[GW (G0W0@PBE)] CdO6Si2Zn (space group R3): computed band gap = 4.94 eV
[PBE+SOC] Rh, at a pressure of 5 GPa: volume per atom = 13.9 A^3/atom; vs experiment: Rh (Fm-3m) at ambient pressure: volume 13.75 Å³/atom (diffraction)
[vdW-DF-cx] CoFe2Ge2Mn (space group P3m1): density of states within about 0.2 eV of the Fermi energy = 0.621 states/eV per atom, near-EF spin polarization = 72.97 %, highest spin moment of any atom = 2.772 μ_B
[DFT-LDA] CaHf2O6Pb (space group Amm2): electron effective mass m* = 0.79 m_e
[DFT (PBEsol)] CNV2 (space group P-3m1), +1% uniaxial deformation along [0001]: mean ε_trans = -0.276 %
[PET-OMAD-S (machine-learned potential)] AuBa2SbTe4 (space group Pmmm): volume per atom = 35.1 A^3/atom
[MS2] GeSi3Sn2 (space group Imm2): volume per atom = 25.2 A^3/atom
[DFT (PBE)] Hg2S3TeZn2 (space group P3m1), lattice parameters set to Cd2Zn2S3Te values: mean nearest-neighbour distance = 2.485 angstrom, average of the 4 shortest interatomic distances from the Hg site = 2.640 angstrom
[PW91] B4Fe4SiZn (space group Cmmm), AFM, alternating (001) planes: magnetic moment = 0.00 Bohr magnetons per atom
[SevenNet-l3i5 (machine-learned potential)] CdSnAs2 (space group P-4m2): B0 = 48 GPa
[r2SCAN meta-GGA] AsGaInSb (space group R3m), under biaxial strain of +1% in the (0001) plane: computed band gap = 0.00 eV
[PBEsol+D3(BJ)] F3Lu (space group P-3m1), [1-100], [11-20] shear strain component = +3%: computed lowest direct bandgap = 6.901 eV
[DFT (PBEsol)] InLi2Sn (space group P63/mmc), at a pressure of 2 GPa: density of states within about 0.2 eV of the Fermi energy = 0.513 states/eV per atom
[rigid-ion Morse (force field)] Ba2O6SnZr (space group P4/mmm), under biaxial strain of +3.6% in the (110) plane: strain energy per atom = 35.74 meV atom⁻¹, half-trace of the in-plane stress tensor (compression negative) = 10.15 GPa
[DFT (PBEsol)] AgLiSe (space group P4/nmm), under biaxial strain of +2% in the (001) plane: volume per atom = 17.6 A^3/atom
[PET-OMAD-S (machine-learned potential)] elpasolite Cl6Cs2NaY: volume per atom = 30.3 A^3/atom; vs experiment: volume 30.97 Å³/atom (diffraction)
[DFT (PBEsol)] zincblende NiO: ρ_calc = 5.824 g/cc, mean nearest-neighbour distance = 1.905 angstrom, unit-cell parameter a = 4.400 angstrom, average of the 4 shortest interatomic distances from the Ni site = 1.905 angstrom; vs experiment: NiO (bunsenite, Fm-3m): density 6.898 g/cm³ (mineral, specific gravity)
[PET-OMat-S (machine-learned potential)] Al5Cu3Pt2 (space group P4/mmm), (001) plane strained biaxially by +1.5%, remaining dimensions unchanged: strain energy per atom = 5.038 meV atom⁻¹, half-trace of the in-plane stress tensor (compression negative) = 3.722 GPa
[DFT (PBE)] BaO9SnSr2Ti2 (space group P3m1), under biaxial strain of +2% in the (11-20) plane: computed band gap = 2.48 eV
[HSE06 hybrid DFT] La4O4SSe (space group P2/m), under biaxial strain of +3.6% in the (001) plane: computed lowest direct bandgap = 3.675 eV
[DFT-LDA] Bi2SeTe (space group P3m1), under biaxial strain of +1% in the (0001) plane (remark: doubtful: the gap is so narrow that the bands may be crossed or inverted): computed lowest direct bandgap = 0.128 eV
[optB86b-vdW] CGaRu3 (space group Pm-3m): B0 = 263 GPa
[DFT (PBE)] Al2As3Ga4P3 (space group P3m1): transverse acoustic velocity vT in polycrystalline form = 3.293 km s⁻¹, Debye temperature from elastic wave velocities = 386.7 K
[PET-OMat-S (machine-learned potential)] AsGa2P (space group P3m1), under biaxial strain of -2% in the (10-10) plane: minimum optical phonon frequency ω_min at the Γ point (imaginary modes negative) = 57.21 1/cm
[DFT (PBE)] Sr2MnCoO6 (space group Fm-3m), -2.4% uniaxial strain along [110]: magnetic moment = 0.57 Bohr magnetons per atom
[DFT (PBEsol)] As2Fe2Sr (space group I4/mmm) (remark: doubtful): volume per atom = 17.5 A^3/atom; vs experiment: volume 19.04 Å³/atom (diffraction)
[GW (G0W0@PBE)] NaNbO3 (space group R3m): computed band gap = 3.86 eV; vs experiment: NaNbO3 (Pbcm): band gap 3.78 eV (295 K, spectroscopic ellipsometry)
[HSE06@PBE] B2NP (space group P3m1), under biaxial strain of +2% in the (11-20) plane: computed lowest direct bandgap = 1.442 eV
[GFN1-xTB (tight binding)] Bi2Se3 (space group C2/c): relative total energy (R-3m phase taken as zero) = 58.86 meV atom⁻¹
[DFT (PBEsol)] GeLi2Te6W (space group R3): volume per atom = 25.7 A^3/atom
[DFT (PBEsol)] GeSi5C6 (space group P3m1), -3% biaxial strain in the (0001) plane: computed lowest direct bandgap = 2.925 eV
[DFT (PBE)] GaIn2Sb3 (space group P3m1): volume per atom = 34.4 A^3/atom